DFT results

FeCo2 in P-6m2 | r2SCAN meta-GGA | magnetic moment: 2.00 μB per atom
hexagonal close-packed Ni, (11-20) surface plane, 7.5 Å film | DFT (PBEsol) | magnetic moment: 0.71 μB per atom
CrSiS3, atomically thin sheet | DFT (PBE) (remark: not the ground state) | magnetic moment: 0.60 μB per atom
D019 Fe3Ge in P6_3/mmc, (0001) surface plane, 8.3 Å film | DFT-LDA | magnetic moment: 1.51 μB per atom
FeB in Cmcm | DFT (PBEsol) | magnetic moment: 0.59 μB per atom; vs observed: FeB (FeB type, Pnma): saturation moment per atom = 0.56 μB (bulk magnetic measurements)
rutile MoO2 in P4_2/mnm | RPBE (remark: doubtful: the run may have ended in a false, metastable or unconverged electronic or spin state) | magnetic moment: 0.00 μB per atom
FeNi2 in I4/mmm, (100) surface, 3.8 Å film | DFT (PBE) | magnetic moment: 1.45 μB per atom
VO2 in Pnma, (001) surface plane, 12.6 Å film | DFT (PBEsol) | magnetic moment: 0.33 μB per atom
CoCu3 in Cmcm, (001) surface plane, 5.3 Å film | r2SCAN meta-GGA | magnetic moment: 0.48 μB per atom
FeCoNi2 in Pmmm, (110) surface plane, 4.0 Å film | DFT (PBEsol) | magnetic moment: 1.45 μB per atom
L12 Fe3Ni in Pm-3m, (111) surface, 4.1 Å film | revPBE | magnetic moment: 2.23 μB per atom
MnS2 in Pa-3, (001) surface plane, 5.5 Å film | DFT-LDA | magnetic moment: 1.00 μB per atom
Ni3FePd5Co3 in P31m | WC | magnetic moment: 1.01 μB per atom
L10 CoPt in P4/mmm | DFT (PBEsol) | magnetic moment: 1.13 μB per atom; vs observed: net moment = 1.2 μB/atom
alpha-TiCl3, atomically thin sheet, 1 layer | r2SCAN meta-GGA | magnetic moment: 0.25 μB per atom
Co, slab cut parallel to the (0001) plane, about 8 Å thick | DFT (PBEsol) | magnetic moment: 1.65 μB per atom
GdSc2InO6 in P-3m1 | B3LYP | magnetic moment: 0.70 μB per atom
KNdTe2 in R-3m, (11-20) surface, 4.6 Å film | r2SCAN+D4 | magnetic moment: 0.75 μB per atom
MnFe6 in C2/m, (001) surface, 11.3 Å film | DFT (PBE) (remark: doubtful) | magnetic moment: 1.33 μB per atom
AgCu, slab cut parallel to the (001) plane, about 9 Å thick, with Ni for the outermost Ag | optB86b-vdW | magnetic moment: 0.03 μB per atom
PtFe, slab cut parallel to the (110) plane, about 8 Å thick, with Mn for the outermost Fe | DFT-LDA | magnetic moment: 1.84 μB per atom
Cu4Mn2SiGeS8 in Pm | r2SCAN meta-GGA | magnetic moment: 0.62 μB per atom
Fe2PtNi in Pmmm, (110) surface plane, 4.2 Å film | DFT (PBE) | magnetic moment: 1.83 μB per atom
Fe3InC in Pm-3m | DFT (PBEsol) | magnetic moment: 0.64 μB per atom